YMn4Al8 [I4/mmm]
functional: r2SCAN meta-GGA
formation energy per atom: -0.4 eV per atom

SnZnMgO4 [Imma, no. 74]
functional: r2SCAN meta-GGA
formation energy per atom: -2.1 eV per atom

HgYCsSe3 [Cmcm, no. 63]
functional: r2SCAN+rVV10
formation energy per atom: -1.5 eV per atom

TiLaGe3 [P6_3/mmc, no. 194]
functional: r2SCAN meta-GGA
formation energy per atom: -0.8 eV per atom

As2Te2S [R-3m]
functional: r2SCAN+rVV10
formation energy per atom: 0.0 eV per atom

NaSbTe2 [R-3m, no. 166]
functional: r2SCAN meta-GGA
formation energy per atom: -0.5 eV per atom

Al2Si2O5(OH)4 [Cc]
functional: r2SCAN+D4
formation energy per atom: -2.5 eV per atom
measured: formation enthalpy -984.1 kcal/mol (dickite)

InSb3S6 [Cmc21], no spin
functional: HSE06+D3
formation energy per atom: -0.3 eV per atom

YLiSiO4 [P2_1/c, no. 14]
functional: r2SCAN meta-GGA
formation energy per atom: -3.3 eV per atom

SbN8S16As7F48 [C2/m, no. 12]
functional: rev-vdW-DF2
formation energy per atom: -1.5 eV per atom

Zr3N4 [Pnma]
functional: r2SCAN meta-GGA
formation energy per atom: -1.8 eV per atom

β-AgVO3 [Cm]
functional: r2SCAN+rVV10
formation energy per atom: -1.9 eV per atom

Hf4VO8 [C2/m]
functional: r2SCAN+U+rVV10
formation energy per atom: -3.1 eV per atom

CuPd3La4 [Pmm2, no. 25]
functional: DFT-LDA
formation energy per atom: -0.6 eV per atom

Ga2Mg4Sr [Cmmm, no. 65]
functional: revTPSS
formation energy per atom: -0.2 eV per atom

ScDy6Pr17O36 [P1, no. 1]
functional: r2SCAN meta-GGA
formation energy per atom: -3.7 eV per atom

Tc2VTi [Fm-3m, no. 225]
functional: r2SCAN meta-GGA
formation energy per atom: -0.5 eV per atom

ordered Ba0.75Sr0.25MoO4 [P1, no. 1]
functional: HSE06 hybrid DFT
formation energy per atom: -2.6 eV per atom

Pt2MgSi [Cmcm, no. 63]
functional: r2SCAN meta-GGA
formation energy per atom: -0.8 eV per atom

InBi3Te6 [R3m, no. 160]
functional: HSE06+D3
formation energy per atom: -0.3 eV per atom

Cu2InSe2S [P-3m1]
functional: HSE06 hybrid DFT
formation energy per atom: -0.4 eV per atom

V5Mg8O16 [P-1, no. 2]
functional: r2SCAN meta-GGA
formation energy per atom: -2.8 eV per atom

D022 Al3Zr
functional: r2SCAN meta-GGA
formation energy per atom: -0.5 eV per atom
measured: Al3Zr (D023 tetragonal (tI16), I4/mmm): formation enthalpy -206.4 kJ/mol (298 K, solution calorimetry in liquid Al)

Zn3IrSr3 [Imm2, no. 44]
functional: r2SCAN meta-GGA
formation energy per atom: -0.3 eV per atom